mBEEF predicts that A15 V3Au has a cell volume per atom of 14 Å³ per atom. Experimentally, V3Au (Pm-3m) has a volume of 15.57 Å³/atom (diffraction). DFT-PBEsol gives trigonal ordered Mg0.125Zn0.875S [P3m1, no. 156] a Debye temperature ΘD from the average sound velocity of 347.3 K. PET-OMat-S+D3(BJ) (machine-learned potential) predicts that W2Mo2SeS7 [P1] has a cell volume per atom of 18 Å³ per atom. DSH gives triclinic Au2S2IBr [P1, no. 1] a theoretical Eg of 1.1 eV. hybrid DFT (HSE06) predicts that tetragonal ZrV5W2 [I4/mmm, no. 139] has a theoretical Eg of 0.0 eV. optB86b-vdW predicts that cubic OsIr7 [Fm-3m, no. 225] has a mean density of states in a window of roughly ±0.2 eV centred on EF of 0.903 states/eV per atom. DFT (LDA) predicts that orthorhombic Ti6W3Ni2Pd [Immm, no. 71] (remark: doubtful: it includes the strain energy of another functional's geometry) has an E_form of -0.2 eV atom⁻¹. TASK gives Mg5CdS2Se4 [P1] a mh* (harmonic average over directions) of 0.706 m_e. DFT-PBEsol gives cubic CsCu [Pm-3m, no. 221] (remark: without LO-TO splitting) an ω_max(Γ) of 74 cm⁻¹. PET-OMat-S (machine-learned potential) predicts that trigonal Ga3NPSb [P3m1, no. 156] (+0.75% shear strain between [0001] and [11-20]) has an energy difference ΔE with respect to the unstrained lattice of 0.094 meV/atom and a shear stress σs of 0.216 GPa. r2SCAN+D3(BJ)-ATM predicts that Mg2Zn2CdO5 [Cm] (remark: doubtful: it includes the strain energy of another functional's geometry) has an enthalpy of mixing ΔH_mix from the Imm2 end members Mg2Zn3O5 and Mg2Cd3O5 of 4.195 meV/atom. r2SCAN+SOC predicts that orthorhombic Ta3Mo5 [Fmmm, no. 69] (on the lattice of W3Mo5) has a mean density of states in a window of roughly ±0.2 eV centred on EF of 0.464 states/eV per atom. DFT-PBEsol gives trigonal AuSnBi [P3m1, no. 156] a K0 of 55 GPa. hybrid DFT (HSE06) predicts that rhombohedral NaCuF2 [R-3m, no. 166] has a theoretical minimum vertical band gap of 4.852 eV. DFT (r2SCAN) gives rhombohedral Cs2AgCl [R3m, no. 160] a min. optical phonon freq. at Γ (imag. as negative) of 42.21 cm⁻¹. SevenNet-0 (machine-learned potential) predicts that YZnNiSn2 [I-4m2] has a min. optical phonon freq. at Γ (imag. as negative) of -66.32 cm⁻¹. DFT-PBEsol gives orthorhombic Si2CN4 [Aea2, no. 41] (remark: without LO-TO splitting) an ω_max(Γ) of 2307 cm⁻¹. rev-vdW-DF2 gives ScSI [R-3m] a K0 of 27 GPa. r2SCAN+D4 predicts that orthorhombic RbNa2H3 [Immm, no. 71] has a theoretical Eg of 3.5 eV. MACE-MPA-0 (machine-learned potential) gives tetragonal IrWO4 [I4_1md, no. 109] a min. optical phonon freq. at Γ (imag. as negative) of 103.0 cm⁻¹. MACE-MPA-0 (machine-learned potential) predicts that cubic TiPtCuAl [F-43m, no. 216] has a modulus of rigidity (Hill average) of 36.87 GPa, a Young's modulus (Voigt–Reuss–Hill average) of 102.9 GPa, a c11 of 171.7 GPa, a c12 of 160.1 GPa, a c44 of 96.85 GPa and a νH of 0.395. DFT (r2SCAN) gives rhombohedral Ti2TaMo2 [R-3m, no. 166] a c-axis resistivity–mean free path product of 9.382 10⁻¹⁶ Ω m². DFT (r2SCAN) gives orthorhombic TiNi2 [Cmcm, no. 63] (+2% uniaxial strain along [010]) an a-axis lattice constant of 7.695 Å, a lattice constant b of 4.548 Å, a c of 4.177 Å, a mass density of 7.509 g/cm3, an average nearest-neighbor distance ⟨dNN⟩ of 2.458 Å and a shortest Ni–neighbor distance in the first coordination shell of 2.458 Å. DFT (r2SCAN) predicts that orthorhombic magnesium orthovanadate [Cmce, no. 64] has a distance from V to its farthest first-shell neighbor of 1.792 Å.